{"formula": "diantimony trisulfide", "sg": "C2/m", "case": "-3% (001) biaxial strain", "xc": "r2SCAN+D3(BJ)", "lowest optical-branch frequency at the BZ center (negative for an imaginary mode) [cm⁻¹]": 41.05}
{"formula": "CsCl-type iron monoaluminide", "case": "-1% (001) biaxial strain", "xc": "GGA-PBE", "net magnetization [Bohr magnetons per atom]": 0.36}
{"formula": "theta-aluminum(III) oxide", "xc": "GGA-PBE", "first-shell ⟨d⟩ at the Al site [Å]": 1.880}
{"formula": "rock-salt zirconium(III) nitride", "sg": "Fm-3m", "case": "+1.5% (001) biaxial strain", "xc": "AM05", "lowest optical-branch frequency at the BZ center (negative for an imaginary mode) [cm⁻¹]": 458.7}
{"formula": "Li2TaNbO6 (lithium tantalum niobium oxide)", "sg": "R-3", "case": "biaxially strained by -4.5% in the (0001) plane, cell otherwise fixed", "xc": "GGA-PBEsol", "energy relative to the unstrained structure [meV/atom]": 49.22, "mean in-plane stress (negative in compression) [GPa]": -17.43}
{"formula": "silicon(IV) oxide", "sg": "C2", "xc": "GGA-PBE", "remark": "doubtful", "m_h* (harmonic average over directions) [m_0]": 3.697}
{"formula": "Ag3VO4", "sg": "P-1", "case": "+2% biaxial strain in the (001) plane", "xc": "r²SCAN", "calculated energy gap [eV]": 1.17}
{"formula": "TaPdGe (tantalum palladium germanide)", "sg": "P-62m", "xc": "GGA-PBE", "mass density [g cm⁻³]": 12.37, "average distance from each atom to its closest neighbor [Å]": 2.571, "lattice constant a [Å]": 6.581, "unit-cell edge length c [Å]": 3.864, "⟨d_NN⟩ (Ta site, 11-fold coordination) [Å]": 2.897}
{"formula": "BiSc3Se3Te3", "case": "sheet", "xc": "GGA-PBEsol", "formation energy [eV per atom]": -1.10}
{"formula": "ordered Ge0.5Si0.5O2", "sg": "P312", "xc": "GGA-PBEsol", "m_e* [m_0]": 0.59}
{"formula": "indium gallium zinc oxide", "sg": "R3m", "case": "[11-20] axis strained uniaxially by +1%", "xc": "PBE+D3(BJ)", "m_h* (harmonic average over directions) [m_0]": 0.973, "energy relative to the unstrained structure [meV/atom]": 0.558, "uniaxial normal stress (compression negative) [GPa]": 1.443}
{"formula": "BN", "sg": "P-6m2", "xc": "GGA-PBEsol", "remark": "doubtful: it includes the strain energy of another functional's geometry", "formation energy [eV per atom]": -1.32, "expt.": "BN (hexagonal, P63/mmc): formation enthalpy -254.4 kJ/mol (298 K)"}
{"formula": "PdCo intermetallic", "sg": "P-3m1", "xc": "GGA-PBE", "remark": "not the ground state; doubtful: the average over energy may be far from the value at the Fermi level itself, and can even change the other way", "N(E) within ~0.4 eV of E_F [states/eV per atom]": 1.061}
{"formula": "PtPd2NiSi4", "sg": "Pm", "xc": "GGA-PBEsol", "d_min(Ni–first shell) [Å]": 2.340, "d_max from Ni to its first coordination shell [Å]": 2.469}
{"formula": "MnOTe", "sg": "Imm2", "case": "-1% biaxial strain in the (001) plane", "xc": "MACE-MPA-0 (machine-learned potential)", "remark": "doubtful", "energy relative to the unstrained structure [meV/atom]": 0.043, "mean in-plane stress (negative in compression) [GPa]": -0.062}
{"formula": "ordered Si1.5Ge0.5C", "sg": "Imm2", "case": "-3% (001) biaxial strain", "xc": "PET-OMat-S (machine-learned potential)", "volume [Å3/atom]": 12.8}
{"formula": "manganese(II) selenate", "sg": "Pnma", "xc": "PBE+U", "volume [Å3/atom]": 14.2, "expt.": "volume 13.39 Å³/atom (diffraction)"}
{"formula": "MgIn3 intermetallic", "sg": "P4/mmm", "case": "Cmmm starting structure", "xc": "DFT-LDA", "volume [Å3/atom]": 23.7}
{"formula": "ordered Zr0.5Ti0.5N", "sg": "R-3m", "case": "+1.6% (0001) biaxial strain", "xc": "GGA-PBEsol", "lattice constant a [Å]": 3.156, "unit-cell edge length c [Å]": 14.96, "mass density [g cm⁻³]": 6.452, "average distance from each atom to its closest neighbor [Å]": 2.187, "d_min(Zr–first shell) [Å]": 2.253, "d_max from Zr to its first coordination shell [Å]": 2.253}
{"formula": "SrHf7", "sg": "Pmm2", "case": "+1.5% biaxial strain in the (001) plane", "xc": "GGA-PBEsol", "d_max from Hf to its first coordination shell [Å]": 3.374, "out-of-plane strain ε_⊥ for the (001) orientation [%]": -1.047}
{"formula": "MgCu2-type ScAl2", "case": "+3% (001) biaxial strain", "xc": "PET-OMat-S (machine-learned potential)", "lowest optical-branch frequency at the BZ center (negative for an imaginary mode) [cm⁻¹]": 146.3}
{"formula": "Y2In", "sg": "P63/mmc", "xc": "GGA-PBEsol", "N(E) within ~0.2 eV of E_F [states/eV per atom]": 1.304}
{"formula": "ordered GeS0.5Se0.5", "case": "sheet", "xc": "DFT-LDA", "ionisation energy [eV]": 4.49}
{"formula": "ZrV2W3 intermetallic", "sg": "Cmmm", "xc": "SevenNet-l3i5 (machine-learned potential)", "lowest optical-branch frequency at the BZ center (negative for an imaginary mode) [cm⁻¹]": 28.78}